DFT results

formula, symmetry, case, functional, remark, volume [Å³/atom], experimental value
MoC, P63/mmc, -, optB88-vdW, -, 10.4, -
monoclinic Nb₂Pb₃O₈, C2, -, DFT (PBEsol), -, 15.7, -
SnGeSi, Imm2, +1% uniaxial strain along [100], DFT (PBEsol), -, 25.5, -
trigonal ZnPb₂SeTe₂, P3̄m1, -, DFT (PBE), -, 29.6, -
orthorhombic B₄N₃P, Imm2, -, GFN1-xTB (tight binding), -, 10.2, -
HfWO5, I4mm, at 5 GPa, PET-OMAD-S (machine-learned potential), -, 18.5, -
B2 AlRu, Pm3̄m, -, DFT (PBE), -, 13.5, volume 13.39 Å³/atom (diffraction)
VSnS4, P2/m, -, PBE+D3(BJ), not the ground state, 19.5, -
tetragonal CO₂, P4₂/mnm, -, DFT (PBE), -, 10.4, "CO2 (Pa-3): volume 14.82 Å³/atom (150 K, diffraction)"
CuPt-ordered InP₀.₅As₀.₅, -, under uniaxial strain of +0.5% in the [0001] direction, DFT (PBE), -, 27.9, -
orthorhombic Pb₅C₃Ge₂, Imm2, -, PET-OMat-S (machine-learned potential), -, 24.2, -
CuGaO2, R3m, at 1.5 GPa, SevenNet-l3i5 (machine-learned potential), -, 12.2, CuGaO2 (R-3m) at ambient pressure: volume 11.32 Å³/atom (diffraction)